DFT results

GGA-PBEsol run on tetragonal VSn2O6 in P42/mnm, in the MoSn2O6 lattice finished: maximum local spin moment = 0.964 Bohr magnetons, median optical excitation energy = 4.210 eV
HSE06 run on Zr8Ir5RhNi2 in Cm (remark: doubtful: it includes the strain energy of another functional's geometry) finished: heat of formation = -0.9 eV atom⁻¹
MS-B86bl run on triclinic PdTe2Br6 in P-1, at 8 GPa finished: hole eff. mass (directional harmonic avg.) = 0.631 m₀
r²SCAN run on triclinic BaSc2Te4O12 in P-1, uniaxial strain ∥ [100]: -1.2% finished: lattice parameter a = 5.574 Å, b-axis lattice constant = 7.232 Å, lattice parameter c = 8.018 Å, mass density = 4.801 g/cm³, ⟨d_NN⟩ = 1.930 Å, distance from scandium to the closest atom in its first coordination shell = 2.066 Å
PBEsol+DMFT run on ZrTaNb in P3m1, -3.6% biaxial strain in the (0001) plane finished: maximum long-time d-shell magnetic moment in the paramagnetic phase = 0.152 Bohr magnetons, largest instantaneous d-shell moment m_inst = 1.743 Bohr magnetons, QP mass enhancement = 1.058
PET-OMAD-S (machine-learned potential) run on rhombohedral Pd3In2Sn3 in R-3m finished: atomic volume = 20 A^3/atom
BEEF-vdW run on Eu2BiSb2 in Immm, +1% uniaxial strain along [010] finished: magnetization M = 2.7 μ_B/atom
r²SCAN run on SiGe5O12 in Cm, at 3 GPa finished: maximum distance from O to its first-shell neighbors = 1.764 Å, volumetric change = -7.280 %
HSE06 run on trigonal Sr6IrO in P-31m, uniaxial strain ∥ [0001]: +0.8% finished: density of states within about 0.2 eV of the Fermi energy = 0.564 states/eV per atom, ΔE vs. the undeformed cell = 0.527 meV atom⁻¹, σ (uniaxial, tension positive) = 0.475 GPa
LAK run on hexagonal SrAl2P2 in P63/mmc finished: electron band mass = 0.44 m₀
r2SCAN+rVV10 run on Zr2PdSi2 in C2/m (remark: doubtful: it includes the strain energy of another functional's geometry) finished: heat of formation = -1.0 eV atom⁻¹
WC run on monoclinic ScBiO3 in C2/m finished: heat of formation = -2.5 eV atom⁻¹
r²SCAN run on monoclinic Zn2In2As2SeS in Pm finished: E_onset (α = 10 μm⁻¹) = 2.404 eV, reflectance at 589 nm = 28.45 %, refractive index at a wavelength of 589 nm = 3.265, extinction coefficient κ (λ = 589 nm) = 0.252, refractive index at a wavelength of 193 nm = 1.723, extinction coefficient κ (λ = 193 nm) = 2.188
rVV10 run on FeNbF6 in Fm-3m, at 1.5 GPa finished: atomic volume = 16 A^3/atom; vs expt.: FeNbF6 (R-3) at ambient pressure: volume = 14.92 Å³/atom (diffraction)
EAM (force field) run on monoclinic Pd6CuAu in P2/m (remark: without LO-TO splitting) finished: ω_max(Γ) = 213 cm^-1
r²SCAN run on tetragonal WPt4 in I4/m, under biaxial strain of +2.4% in the (110) plane, other dimensions fixed finished: ⟨d_NN⟩ = 2.768 Å, distance from platinum to the closest atom in its first coordination shell = 2.763 Å, maximum distance from Pt to its first-shell neighbors = 2.981 Å
rVV10 run on triclinic C6H5ClN2 in P-1 finished: polycrystalline shear modulus in the Voigt-Reuss-Hill approximation = 4.20 GPa, VRH Young's modulus = 11.55 GPa, Poisson's ratio (Hill) = 0.376
r²SCAN run on rhombohedral RbK4CuAs2 in R-3m, in the RbK4CuSb2 lattice finished: bulk modulus K = 7 GPa
HSE06 run on rhombohedral Cd3Zn2Se3Te2 in R3m, at 4 GPa finished: density of states within about 0.2 eV of the Fermi energy = 0.125 states/eV per atom
rVV10 run on orthorhombic C4H11NO2Te in Pmn21 finished: lowest zone-center optical phonon frequency (negative if imaginary) = 23.27 cm^-1
MACE-MPA-0+D3(BJ) (machine-learned potential) run on rhombohedral COSe in R3m, in the COS lattice finished: c11 = 15.38 GPa, c12 = 12.45 GPa, c13 = 6.48 GPa, c33 = 27.40 GPa, c44 = -0.22 GPa
GGA-PBEsol run on cubic In2Pb in Fm-3m finished: atomic volume = 31 A^3/atom
r2SCANh run on K4NaLiB2P4 in Cm finished: calculated E_gap = 2.7 eV
HSE06 run on Sc3Ag3MnSe8 in R-3m finished: magnetization M = 0.2 μ_B/atom